Calculated properties

formula; symmetry; system; functional; remark; result; expt.
C2HfO8Zr; I-4m2; -; SevenNet-0 (machine-learned potential); -; lowest optical phonon at the zone centre (negative if imaginary) 142.9 cm⁻¹; -
Ge9Si; R3m; -1.2% isotropic strain within the (0001) plane; DFT-LDA; -; "energy relative to the unstrained cell 3.920 meV/atom; mean in-plane stress, positive in tension -2.309 GPa"; -
Br3Cl3Cs2Sn2; P4mm; -; PBE+D3; -; energy of formation -1.6 eV/atom; -
Si4Sn; Cm; (001) plane strained biaxially by +2.4%, remaining dimensions unchanged; MACE-MPA-0 (machine-learned potential); -; "energy relative to the unstrained cell 13.94 meV/atom; mean in-plane stress, positive in tension 3.843 GPa"; -
Ga2O6ScY; P21/c; -3% isotropic strain within the (001) plane; HSE06 hybrid DFT; -; theoretical band gap 4.2 eV; -
MoS4Zr; -; sheet, both in-plane lattice constants changed by +2.4%; DFT (PBE); doubtful: the gap is so narrow that the bands may be crossed or inverted; theoretical smallest direct gap 0.237 eV; -
C2NbTa; P-6m2; +0.8% isotropic strain within the (0001) plane; DFT (PBE); -; lowest optical phonon at the zone centre (negative if imaginary) 199.6 cm⁻¹; -
cubic CaTiO3; Pm-3m; +1% biaxial strain in the (001) plane; r2SCAN meta-GGA; -; volume 12 Å³/atom; unstrained CaTiO3 (Pnma): volume = 11.18 Å³/atom (diffraction)
Si7Sn; R3; -; DFT-LDA; -; lowest optical phonon at the zone centre (negative if imaginary) 85.62 cm⁻¹; -
C2SiTi; P3m1; -; DFT (PBEsol); -; energy of formation -0.1 eV/atom; -
orthorhombic lanthanum scandium oxide; Pnma; -1.2% isotropic strain within the (001) plane; DFT (PBE); -; volume 13 Å³/atom; unstrained LaScO3 (Pnma): volume = 13.31 Å³/atom (diffraction)
AlCuIN; R3m; -; DFT (PBEsol); -; "density of states within about 0.2 eV of the Fermi level 0.360 states/eV per atom; mean Fermi velocity 4.095 10⁵ m/s"; -
Al3As2Ga2P3; R3m; -; PET-OMat-S (machine-learned potential); without LO-TO splitting; top optical phonon 439 cm-1; -
NaH; Fm-3m; -1% biaxial strain in the (001) plane; PBE+D3(BJ); doubtful; lowest optical phonon at the zone centre (negative if imaginary) 564.0 cm⁻¹; -
EuYRu4Al6; P6/mmm; -; DFT (PBEsol); -; "lattice constant a 5.423 Å; lattice constant c 8.013 Å; density 6.566 g/cm³; mean distance to the nearest neighbour 2.639 Å"; -
O4SiSn; Cmmm; -1.5% isotropic strain within the (001) plane; DFT-LDA; without LO-TO splitting; top optical phonon 873 cm-1; -
HIV; P63/mmc; -; BLYP; -; "density of states within about 0.2 eV of the Fermi level 1.237 states/eV per atom; spin polarisation near the Fermi level 100 %; largest spin moment on one atom 2.573 μB"; -
PbSnTe2; Pmma; -; r2SCAN meta-GGA; -; "lattice constant a 7.891 Å; lattice constant b 4.482 Å; lattice constant c 7.744 Å; density 7.047 g/cm³; mean distance to the nearest neighbour 3.228 Å; shortest distance from Sn to its first shell of neighbours 3.204 Å"; -
Br4FeMn; -; sheet, uniaxially strained in-plane by +4%, normal to a shortest lattice vector, remaining dimensions unchanged; MACE-MPA-0 (machine-learned potential); -; "energy relative to the unstrained cell 6.247 meV/atom; uniaxial stress, positive in tension 1.119 N/m"; -
CdMg2Se6Zn3; P3m1; -1% isotropic strain within the (11-20) plane; AM05; -; theoretical band gap 1.1 eV; -
O8Ti3Zr; P-4m2; -; DFT (PBEsol); -; "lattice constant a 3.829 Å; lattice constant c 9.862 Å; density 4.166 g/cm³; mean distance to the nearest neighbour 1.963 Å; shortest distance from Zr to its first shell of neighbours 2.010 Å; longest distance from Zr to its first shell of neighbours 2.193 Å"; -
CrN3NbTi; P3m1; -; MS2; -; net moment 0.4 μB/atom; -
Fe6Ge2Si3Sn; P3m1; -; DFT (PBEsol); -; "density of states within about 0.4 eV of the Fermi level 0.865 states/eV per atom; spin polarisation near the Fermi level -59.57 %; largest spin moment on one atom 1.164 μB"; -
antifluorite dimagnesium silicide; -; -; MS2; without LO-TO splitting; top optical phonon 285 cm-1; highest zone-centre phonon = 267 cm⁻¹ (at 300 K)